Calculations on ZrTiO₄(010) (space group Pc) (14.9 Å thick film) with HSE06 yield a computed direct gap E_g,dir of 4.726 eV. When bulk ZrTiO4 (alloy, Pbcn) is measured, the band gap is 3.65 eV (diffuse reflectance at room temperature).

Calculations on the (11-20) surface of Al2CS (space group R3m) (3.5 Å film) with PBE0@PBE yield a computed direct gap E_g,dir of 3.365 eV.

Calculations on a free-standing 2D crystal of MoSeTe (space group P6₃mc) (1L) with MS2 yield a computed direct gap E_g,dir of 1.320 eV.

With PBE+D3(BJ), we obtain for a sheet of monoclinic InSe (space group C2/m) (3 layers) a computed direct gap E_g,dir of 1.445 eV. In the lab, bulk InSe (hexagonal layered) shows a smallest direct gap of 1.4 eV.